DFT results

crystal  space group  case  functional  remark  top optical phonon [cm⁻¹]  measured
Ti3AlB  Pm-3m  -  r²SCAN  without LO-TO splitting  712  -
Mg6Bi2N  Fm-3m  -  PET-OMAD-S (machine-learned potential)  without LO-TO splitting  406  -
PtIr2Cu3  P-6m2  constrained to the PtNi2Cu3 lattice  PBEsol  without LO-TO splitting  310  -
AuCd5  P-62m  -  PET-OMat-S (machine-learned potential)  doubtful: it relaxed to a cell whose proportions differ from the given one's by over 8%; without LO-TO splitting  126  -
silicon(IV) oxide  P2_1/c  -0.75% equibiaxial strain in (100)  r²SCAN  without LO-TO splitting  1199  unstrained SiO2 (rutile (stishovite), P42/mnm): highest zone-centre phonon 967 cm⁻¹ (Raman scattering)
CaSbS2Br  C2/m  -  PET-MAD-S 1.6+D3(BJ) (machine-learned potential)  without LO-TO splitting  317  -
Mg4ZnSe5  I-4m2  -  WC  without LO-TO splitting  343  -
ZrAg2In  P2/m  -  HSE06  without LO-TO splitting  174  -
GaAsSiO  P4/nmm  on the lattice of CrAsSiO  PBEsol  without LO-TO splitting  413  -
Sc2TiZn3  Cmmm  -  PBEsol  without LO-TO splitting  257  -
LaClBrI  R3m  -  PET-MAD-S 1.6+D3(BJ) (machine-learned potential)  without LO-TO splitting  271  -
Sr2Mg2Zn2Si3Ge  C2  on the lattice of Sr2Mg2Au2Si3Ge  PET-MAD-S 1.6 (machine-learned potential)  without LO-TO splitting  363  -
TiWSe2Te2  P-6m2  on the lattice of NbWSe2Te2  r²SCAN+rVV10  without LO-TO splitting  290  -
kesterite AZTS  -  at p = 8 GPa  r²SCAN  without LO-TO splitting  388  -
Ti6GaSb  Pm-3  -  PET-OMat-S (machine-learned potential)  without LO-TO splitting  300  -
CuScS2  I-42d  sheared by +2.25% between the [001] and [110] axes  PBEsol  without LO-TO splitting  365  -